Crystal & Symmetry & System & Method & Remark & Result & experiment \\
\hline
As2CdHfO8 & I-4m2 & - & MACE-MPA-0 (machine-learned potential) & - & bulk elastic modulus 135 GPa & - \\
HfN5Ti4 & Immm & - & PET-MAD-S 1.6 (machine-learned potential) & without LO-TO splitting & highest phonon wavenumber at q = 0 (without LO–TO splitting) 584 cm⁻¹ & - \\
HfNbSe4 & - & Br substituting for Se (next to 1 Hf and 2 Nb) in a sheet, 12.5% Br & PBEsol & doubtful: the cells may differ in a second way, such as a distortion that only some of them made, so their differences needn't come from the stated change & mean density of states in a window of roughly ±0.4 eV centred on E_F 0.410 states/eV per atom & - \\
HfO4Ti & C2/m & (001) surface, t_film = 6.5 Å & PBE & - & electron affinity (EA) 3.34 eV & - \\
AlInNSb & R3m & - & PBE & - & bulk elastic modulus 61 GPa & - \\
AuIn2 & - & (110) slab, approx. thickness 9 Å, Cd instead of the outermost Au & PBEsol & - & ⟨d_NN⟩ 2.867 Å; vertical distance between the top and bottom atoms 7.476 Å; substituent–host nearest-neighbor distance in the film 2.913 Å & - \\
Co2CuAg & P-6m2 & - & EAM (force field) & - & elastic modulus C44 40.02 GPa; Poisson's ratio ν_H in the Hill approximation 0.358 & - \\
beta-La & - & (110) surface, t_film = 10.9 Å & RPBE & - & workfunction 2.66 eV & La (A3 (hexagonal), P63/mmc): work function 3.3 eV (thermionic emission) \\
CuLaOS & P4/nmm & (100) surface, t_film = 8.0 Å & PBEsol+U+D3 & doubtful: it includes the strain energy of another functional's geometry & surface energy per unit area 1.24 J m-2 & - \\
N5NbTi4 & Immm & (001) surface, t_film = 7.6 Å & PBE & - & ⟨d_NN⟩ 2.022 Å; film thickness (nucleus to nucleus) 6.011 Å; shortest interatomic contact 1.975 Å & - \\
layered Li2MnO3 & C2/m & N-on-O substitution (N(O)) (site 2 of 2), substituted fraction x = 1/18 & r2SCAN & - & calculated largest E_g near the Fermi energy 1.146 eV; calculated HOMO-LUMO energy gap ΔE_HL 1.068 eV & undoped Li2MnO3 (C2/m): band gap 2.17 eV (powder, diffuse reflectance) \\
MgO4Zn3 & P3m1 & (11-20) surface, t_film = 8.1 Å & PBEsol & - & valence band maximum below the vacuum level 5.87 eV & - \\